Computed values

According to PBEsol, Fe<sub>5</sub>InMn<sub>2</sub> (I4/mmm, No. 139) (same cell size and shape as Mn<sub>2</sub>Fe<sub>5</sub>Al) (remark: doubtful) has a degree of spin polarisation around E<sub>F</sub> of 39.64 %.
At the PBEsol level, Hf8Mo (I4/mmm) (remark: without LO-TO splitting) shows a highest Γ-point phonon frequency of 173 cm-1.
According to r2SCAN, Ti2Rh (I4/mmm) (+3% uniaxial strain along [001]) has a lattice constant a of 3.023 Å, a cell parameter along the c axis of 10.11 Å, a ρ of 7.143 g/cm^3, a mean nearest-neighbour (NN) spacing of 2.686 Å, a d<sub>min</sub>(Rh–first shell) of 2.686 Å and a longest center-to-vertex distance in the Rh coordination polyhedron of 2.686 Å. When unstrained Ti2Rh (MoSi2 type, I4/mmm) is measured, a = 3.06, c = 9.81 Å (alloy with 30 at.% Rh). When unstrained Ti2Rh (phase not stated) is measured, the density is 6.76 g/cm³.
According to SevenNet-0 (machine-learned potential), GeSi<sub>2</sub>Ti<sub>5</sub> (I4/mcm, No. 140) has a cell volume per atom of 16 Å³/atom.
At the RPA@r2SCAN level, CaN<sub>2</sub>Zr (R-3m, No. 166) (ordering with P2/m symmetry, 50% of pairs unlike) shows a configurational energy (R-3m ordering taken as zero) of 0.028 meV per atom.
According to PET-OMat-S (machine-learned potential), Cr<sub>2</sub>CuPt<sub>3</sub> (P4/mmm, No. 123) (remark: without LO-TO splitting) has a highest Γ-point phonon frequency of 275 cm-1.
According to LDA, Li<sub>3</sub>TaO<sub>4</sub> (lithium orthotantalate) (Pmn2<sub>1</sub>, No. 31) (at 5 gigapascals) has a m<sub>h</sub>* (harmonic average over directions) of 2.093 m0.
At the r2SCAN level, Sn2Si4GeC (Pm) shows a cell volume per atom of 21 Å³/atom.
According to optPBE-vdW, Co<sub>2</sub>FeSi (Fm-3m, No. 225) (strained +5.4% in shear between [001] and [110]) has a net spin moment of 1.3 μB/atom. Experimentally, unstrained Co2FeSi (Fm-3m) has a saturation moment per atom of 1.48 μB (1.8 K, SQUID magnetometry).
According to r2SCAN, Ti2SiGe (C2/m) (+1% biaxial strain in the (100) plane) has a longest center-to-vertex distance in the Ge coordination polyhedron of 3.157 Å.
According to r2SCAN, Mn<sub>3</sub>Sn<sub>2</sub> (Pnma, No. 62) has a density of states within about 0.4 eV of the Fermi energy of 0.595 states/eV per atom, a degree of spin polarisation around E<sub>F</sub> of -44.47 % and a max. atomic spin moment m<sub>s</sub> of 3.809 μB. In experiments on Mn3Sn2 (Pnma), the ordered moment is 3 μB (powder, for Mn, neutron diffraction at low temperature).
At the PBEsol level, CaGaPb (P6<sub>3</sub>/mmc, No. 194) shows a density of states within about 0.4 eV of the Fermi energy of 0.170 states/eV per atom.
At the MACE-MPA-0+D3(BJ) (machine-learned potential) level, BiP<sub>4</sub>Sb<sub>3</sub>Se<sub>4</sub> (P1, No. 1) shows a bulk modulus B of 21 GPa.
According to LDA, CoPd<sub>3</sub> (R-3m, No. 166) (remark: doubtful) has a MAE per atom (> 0 for easy axis) of 0.189 meV per atom and a MAE per unit volume (positive for easy-axis anisotropy) of 2.272 MJ/m³. Experimentally, Co0.25Pd0.75 (alloy, Fm-3m) has a magnetic anisotropy constant of 0.07 MJ/m³ (perpendicular film anisotropy Ku = MsHk/2, 50 nm sputtered film on MgO seed, nominal composition, approximate).
According to PET-OMat-S (machine-learned potential), Ag<sub>3</sub>F<sub>7</sub>Ti (Cm, No. 8) has a lowest zone-center optical phonon frequency (negative if imaginary) of 21.89 cm-1.
At the optB88-vdW level, RbKHgTe (F-43m) shows an electron band mass of 0.34 m0.